Simulation summary

formula, symmetry, case, method, remark, calculated direct band gap [eV], observed
rutile TiO2, P42/mnm, +2.4% biaxial strain in the (001) plane, GW (G0W0@PBE), -, 3.235, "unstrained TiO2 (rutile, P42/mnm): smallest direct gap = 3.2 eV"
orthorhombic HgO (mercuric oxide), Imm2, -, PBE+D4, -, 0.210, -
trigonal In3GaN4, P3m1, -, HSE06, -, 1.006, -
rhombohedral Rb2O6IBr, R3m, "under biaxial strain of +1.5% in the (10-10) plane, other dimensions fixed", r²SCAN, -, 3.902, -
ZrSn2PtSe8, C2/m, -, LDA, doubtful: the gap is so narrow that the bands may be crossed or inverted, 0.160, -
2H-CuInO2, P63/mmc, +2.4% shear strain between [11-20] and [0001], PBE0, -, 3.184, -
trigonal Al5GaP6, P31m, (0001) plane strained biaxially by -0.8%, HSE06, -, 2.882, -
Ga3Te2Se, -, "two-dimensional structure, ε_biax = +4.5% in plane", PBE, -, 1.010, -
Al3ScN4, P-43m, -, HSE06, -, 4.842, -
cubic AgBr (silver bromide), F-43m, -, GW (G0W0@PBE), -, 2.228, "AgBr (phase not stated): smallest direct gap = 4.44 eV (4.2 K, exciton peak plus binding energy, optical absorption)"
monoclinic Sn3S4Se2, Cm, (001) plane strained biaxially by -1.5%, HSE06@PBE, -, 1.664, -
GeSi2, Cm, -, HSEsol, -, 1.063, -
monoclinic MgZnO2, Cm, (001) plane strained biaxially by -0.75%, HSE06@PBE, -, 3.736, "MgZnO2 (alloy, P63mc): band gap = 4.5 eV (film)"
CaAgAs, P-62m, +1.6% biaxial strain in the (0001) plane, HSEsol, -, 0.233, -
cubic Mg3Y2Bi4, P-43m, -, PBE, -, 1.236, -
monoclinic HfZrO4 (HZO), Pc, -, PBE, -, 4.227, -
cubic diamond (carbon), -, +4.5% axial strain in the [001] direction, GW (G0W0@PBE), -, 6.852, "unstrained C (diamond, Fd-3m): smallest direct gap = 7.3 eV"
Sc2Ge2Te5, P-3m1, -, r²SCAN, -, 0.739, -
cubic SnS2O6, Pa-3, -, PBE, -, 2.052, -
monoclinic CdMg2ZnTe4, Cm, -, HSE06@PBE, -, 2.178, -
monoclinic WMoS2Se2, Pm, -, GFN1-xTB (tight binding), -, 1.525, "WMoS2Se2 (alloy, P63/mmc): optical gap = 1.74 eV (nanostructure, UV-Vis absorbance)"
rhombohedral Mg2TiGeO6, R3, (0001) plane strained biaxially by +1%, HSE06, -, 4.854, -
orthorhombic InGaAl4P6, C222, -0.75% axial strain in the [010] direction, HSE06@PBE, -, 2.321, -
monoclinic Al4B3P7, Cm, (001) plane strained biaxially by +1%, PBE+D3, -, 1.071, -